Calculated properties

When ordered Zr0.5Ti0.5Cu (space group Cm) (uniaxial strain ∥ [001]: +1%, transverse dimensions constant) is calculated with LDA, the net moment is 0.00 μB/atom. When an ultrathin sheet of CoVS2Br2 (isotropic in-plane strain of +0.75%) is calculated with LDA, the net moment is 0.34 μB/atom. When V2SbTe (space group P-6m2) (on the lattice of Cr2SbTe) is calculated with HSE06, the net moment is 1.24 μB/atom. We ran PBE+D3(BJ) on VSnS4 (space group P3m1) (-0.75% equibiaxial strain in (0001)) and found that its net moment is 0.17 μB/atom. We ran LDA on MnS (space group P63/mmc) and found that its net moment is 0.00 μB/atom. When VMnAl2B2 (space group Amm2) (+1% equibiaxial strain in (001)) is calculated with PBEsol, the net moment is 0.13 μB/atom. When YMnSi (space group P4/nmm) is calculated with PBE, the net moment is 0.63 μB/atom. When FePd3PtNi3 (space group P-4m2) is calculated with PBEsol, the net moment is 0.75 μB/atom. When Ag3Co3CrO8 (space group R-3m) is calculated with PBE+U, the net moment is 0.13 μB/atom. We ran LAK on Fe2CoNi (space group Pmmm) and found that its net moment is 2.00 μB/atom. We ran PBEsol on FeAl (space group Pm-3m) (+2.4% equibiaxial strain in (001)) and found that its net moment is 0.36 μB/atom. We ran PBEsol on KFeTe2 (space group C2/c) (+1.5% equibiaxial strain in (010)) and found that its net moment is 0.00 μB/atom. We ran PBEsol on PdNi (space group R-3m) (+2% equibiaxial strain in (0001)) and found that its net moment is 0.54 μB/atom. We ran LDA on CrTiCN (space group P4/mmm) (-3% uniaxial strain along [100], other dimensions held) (remark: not the ground state; doubtful) and found that its net moment is 0.25 μB/atom. We ran PBE on ScAu2FeO4 (space group C2/m) (-0.5% biaxial strain in the (001) plane) and found that its net moment is 0.00 μB/atom. We ran LDA on CoCu (space group P-6m2) (uniaxial strain ∥ [11-20]: +2%, transverse dimensions constant) and found that its net moment is 0.80 μB/atom. When NbCo2 (space group P63/mmc) is calculated with WC, the net moment is 0.12 μB/atom. When L21 MnCo2Ge is calculated with WC, the net moment is 1.25 μB/atom. When it is measured, the saturation moment per atom is 1.27 μB (magnetisation measurement). We ran PBEsol on TaMnFe (space group Amm2) (-3% uniaxial strain along [100]) and found that its net moment is 0.05 μB/atom. When L10 NiFe (space group P4/mmm) (+3% biaxial strain in the (100) plane, other dimensions held) is calculated with WC, the net moment is 1.61 μB/atom. Measurements on unstrained NiFe (alloy, Fm-3m) find a saturation moment per atom of 1.64 μB (magnetic induction). We ran PBE on Hf2ZrV (space group Imm2) (+1% equibiaxial strain in (001)) and found that its net moment is 0.53 μB/atom. We ran PBE on Pb2TiTaO6 (space group P4/mmm) (under uniaxial strain of -0.5% in the [100] direction) (remark: doubtful) and found that its net moment is 0.07 μB/atom. When perovskite LaVO3 (space group Pnma) (+0.5% equibiaxial strain in (001)) is calculated with PBEsol, the net moment is 0.40 μB/atom. When TaMnGe4 (space group C2/m) (-1.2% uniaxial strain along [010]) is calculated with PBEsol, the net moment is 0.17 μB/atom.